Computed values

crystal	space group	method	remark	result	experiment
Heusler-type trimanganese silicide	-	the RPA on formation and cohesion (on r²SCAN's orbitals)	from α-Mn	formation energy by the RPA -0.29 eV per atom	formation enthalpy -136.8 kJ/mol
Tm3ScS6	No. 12	hybrid DFT (HSE06)	4f levels left out	calculated band gap 2.40 eV	-
Li5MgMn2N3S	Pc	DFT (r2SCAN)	-	density 2.90 g/cm³; energy above competing phases 91 meV/atom; cohesive energy 3.56 eV/atom	-
Fe2Si2O7	C2/m	r²SCAN+U	-	density 3.94 g/cm³; energy above competing phases 42 meV/atom	-
Mo3Mn	No. 225	DFT (r2SCAN)	-	volume 15.0 Å³/atom	-
Cs2CdSe3	No. 9	r²SCAN+rVV10	-	magnetic moment 0.00 μB/atom	-
aluminum fluoride	No. 92	DFT (r2SCAN)	-	volume 12.4 Å³/atom	AlF3 (R-3c): volume 10.92 Å³/atom (diffraction)
Na4Mg4Pb3	I4/mmm	DFT (r2SCAN)	-	formation energy -0.21 eV/atom	-
K2CoO3	No. 63	DFT (r2SCAN)	-	shear modulus 18 GPa; Young's modulus 48 GPa	-
LiY	No. 63	DFT (r2SCAN)	-	density 2.91 g/cm³; energy above competing phases 35 meV/atom; cohesive energy 2.81 eV/atom; states at Fermi level 0.59 per eV per atom	-
HfMoO4	No. 14	r²SCAN+U	-	magnetic moment 0.00 μB/atom	-
BiRuSiO5	C2/c	DFT (r2SCAN)	-	lead of the best altermagnetic order over the best other -0.8 meV per magnetic atom	-
ZrGe2	Cmcm	DFT (r2SCAN)	-	volume 18.3 Å³/atom	volume 17.78 Å³/atom (diffraction)
Nd2TiVO6	No. 128	DFT (r2SCAN)	4f levels left out	calculated band gap 0.00 eV	-
NiHfS3	No. 62	r²SCAN+rVV10	-	largest atomic moment 1.30 μB; magnetisation 0.00 T; lead of parallel spins over the best other order -154 meV per magnetic atom	-
AuSn5Ge	No. 6	DFT (r2SCAN)	-	density 6.85 g/cm³; energy above competing phases 40 meV/atom; cohesive energy 3.37 eV/atom; states at Fermi level 0.16 per eV per atom	-